First-principles data

crystal, symmetry, system, theory, remark, result, experimental value
AgAuC₄N₄, "P2/c, No. 13", "Cu at the Ag position, 1 of 4 replaced", HSE06 hybrid DFT, -, calculated widest gap near the Fermi level 3.225 eV; calculated gap between filled and empty levels 3.225 eV, -
double perovskite Sr2AlTaO6, Fm-3m, "Te substituting for Ta, 1 in 4", rSCAN, -, calculated widest gap near the Fermi level 2.064 eV; calculated gap between filled and empty levels 0.442 eV, -
IrN2, P21/c, -, rMGGAC, -, calculated widest gap near the Fermi level 0.506 eV; calculated gap between filled and empty levels 0.506 eV, -
Mo₃S₅Se, "P3m1, No. 156", "neutral S-on-Se antisite defect, supercell of 36 atoms", optB88-vdW, -, calculated widest gap near the Fermi level 0.689 eV; calculated gap between filled and empty levels 0.689 eV, -
CaO, -, "Ir at the Ca position, 1 of 16 replaced", HSE06 hybrid DFT, -, calculated widest gap near the Fermi level 2.723 eV; calculated gap between filled and empty levels 2.723 eV; net spin moment of the cell 1 μB; largest spin moment on one atom 0.788 μB, undoped CaO (Fm-3m): band gap 7.03 eV
Cu₃PS₂Se₂, "Pmn2₁, No. 31", "Sb at the Se position (site 1 of 2), 1 of 8 replaced", HSE06 hybrid DFT, -, calculated widest gap near the Fermi level 0.484 eV; calculated gap between filled and empty levels 0.484 eV; net spin moment of the cell 1 μB; largest spin moment on one atom 0.365 μB, -
Cd₃PbS₄, "Pm, No. 6", "neutral Cd-on-Pb antisite defect, supercell of 32 atoms", HSE06 hybrid DFT, -, calculated widest gap near the Fermi level 1.942 eV; calculated gap between filled and empty levels 1.942 eV, -
RaMn2O3, C2/m, "Fe substituting for Mn, 1 in 12", MS0, doubtful, calculated widest gap near the Fermi level 0.937 eV, -
GaAl2As3, Pm, "neutral Ga vacancy (site 1 of 2), 24-atom cell", OFR2, doubtful, calculated widest gap near the Fermi level 1.158 eV, -
Co₂RhRb₂S₄, "Fmmm, No. 69", "Fe at the Co position, 1 of 8 replaced", HSE03, -, calculated widest gap near the Fermi level 1.286 eV; calculated gap between filled and empty levels 1.286 eV; net spin moment of the cell 13 μB; largest spin moment on one atom 2.349 μB, -
In6P5As, Pm, "Te substituting for P (site 2 of 5), 1 in 10", HSE06 hybrid DFT, -, calculated widest gap near the Fermi level 0.880 eV; calculated gap between filled and empty levels 0.000 eV, -
zinc-blende ZnS, F-43m, "Nb substituting for Zn, 1 in 16", DD-PBE0, "doubtful: the moment doesn't fit the electron count, so bands are partly filled on this k-mesh", calculated widest gap near the Fermi level 1.829 eV; calculated gap between filled and empty levels 0.000 eV; net spin moment of the cell 1.25 μB; largest spin moment on one atom 0.922 μB, "undoped ZnS (β, F-43m): band gap 3.54 eV (300 K)"
wurtz-stannite HgCu₂SiS₄, -, -, HSE06 hybrid DFT, -, calculated widest gap near the Fermi level 1.667 eV; calculated gap between filled and empty levels 1.667 eV, -
Ag₂CaO₄, "I4₁/a, No. 88", "Cu at the Ag position, 1 of 8 replaced", r2SCAN meta-GGA, -, calculated widest gap near the Fermi level 1.137 eV; calculated gap between filled and empty levels 1.137 eV, -
PbCd3Se3Te, Pmm2, "Sb substituting for Te, 1 in 4", MVS, -, calculated widest gap near the Fermi level 1.916 eV; calculated gap between filled and empty levels 0.000 eV, -
CuCNS, "P6₃mc, No. 186", "Se at the N position, 1 of 8 replaced", SCAN+rVV10, -, calculated widest gap near the Fermi level 1.035 eV; calculated gap between filled and empty levels 0.000 eV, undoped CuCNS (P63mc): band gap 3.6 eV
Cd4S3Se, Pm, "neutral S vacancy (site 3 of 3), 32-atom cell", DFT (PBEsol), -, calculated widest gap near the Fermi level 1.597 eV; calculated gap between filled and empty levels 1.597 eV, -
two-layer pseudowollastonite (CaSiO₃), -, "B at the Si position (site 1 of 2), 1 of 6 replaced", DD-r2SCANH, doubtful, calculated widest gap near the Fermi level 4.910 eV, -
ordered Sc₀.₂In₀.₈N, "Cm, No. 8", "Al at the In position (site 4 of 4), 1 of 12 replaced", r2SCAN+D3(BJ), -, calculated widest gap near the Fermi level 1.047 eV; calculated gap between filled and empty levels 1.047 eV, -
PtTiSe₄, -, "Nb at the Ti position in a sheet, 1 of 6 replaced", r2SCAN meta-GGA, -, calculated widest gap near the Fermi level 0.798 eV; calculated gap between filled and empty levels 0.000 eV, -
Ruddlesden-Popper TiSr₂O₄, -, "As at the O position (next to 1 Ti), 1 of 20 replaced", DFT (PBEsol), -, calculated widest gap near the Fermi level 0.983 eV; calculated gap between filled and empty levels 0.000 eV, "undoped TiSr2O4 (I4/mmm): band gap 3.25 eV (powder, photoelectrochemical photocurrent spectrum)"
Al₇As₆Sb, "R3m, No. 160", "neutral interstitial H, supercell of 42 atoms", HSE06 hybrid DFT, -, calculated widest gap near the Fermi level 1.266 eV; calculated gap between filled and empty levels 0.000 eV, -
ZrMgNa₂Se₄, "P2/m, No. 10", "neutral Mg self-interstitial, supercell of 32 atoms", HSE06 hybrid DFT, -, calculated widest gap near the Fermi level 1.389 eV; net spin moment of the cell 0.000 μB; largest spin moment on one atom 0.000 μB, -
Ba₄O₃, "P4̄3m, No. 215", "Ca at the Ba position, 1 of 16 replaced", HSE06 hybrid DFT, -, calculated widest gap near the Fermi level 1.677 eV; calculated gap between filled and empty levels 0.406 eV, -
GaAgMg₂Se₄, "I4̄2m, No. 121", "Pt at the Ag position, 1 of 8 replaced", HSE06 hybrid DFT, -, calculated widest gap near the Fermi level 1.559 eV; calculated gap between filled and empty levels 1.559 eV; net spin moment of the cell 1 μB; largest spin moment on one atom 0.587 μB, -
MgKCl₃, "P4/mbm, No. 127", "neutral vacancy on the K sublattice, supercell of 40 atoms", HSE06 hybrid DFT, -, calculated widest gap near the Fermi level 5.948 eV; calculated gap between filled and empty levels 0.000 eV, -
InGa5Al2N8, C222, "neutral N-on-Ga antisite (site 2 of 3), 32-atom cell", GW (G0W0 from r2SCAN), -, calculated widest gap near the Fermi level 1.394 eV; calculated gap between filled and empty levels 1.394 eV, -
ZnBr₂, "I4̄2d, No. 122", "Hg at the Zn position, 1 of 10 replaced", PBE0, -, calculated widest gap near the Fermi level 4.643 eV; calculated gap between filled and empty levels 4.643 eV, -
ordered SnS₁.₂Se₀.₈, "Cm, No. 8", "In at the Sn position (next to 6 S), 1 of 10 replaced", r2SCAN+D3(BJ)-ATM+SOC, -, calculated widest gap near the Fermi level 1.100 eV; calculated gap between filled and empty levels 0.000 eV, "undoped SnS1.2Se0.8 (alloy, P-3m1): band gap 1.71 eV (300 K, piezoreflectance)"
GaBiSe₃, "P1̄, No. 2", "neutral vacancy on the Ga sublattice, supercell of 30 atoms", HSE06 hybrid DFT, -, calculated widest gap near the Fermi level 0.958 eV; calculated gap between filled and empty levels 0.142 eV; largest spin moment on one atom 0.320 μB, -
chalcopyrite GaAgSe₂, "I4̄2d, No. 122", -, SCAN0, -, calculated widest gap near the Fermi level 2.185 eV; calculated gap between filled and empty levels 2.185 eV, band gap 1.83 eV
Cs₂CO₃, "P2₁/c, No. 14", "neutral vacancy on the C sublattice, supercell of 24 atoms", HSE06 hybrid DFT, -, calculated widest gap near the Fermi level 3.632 eV; calculated gap between filled and empty levels 3.632 eV, -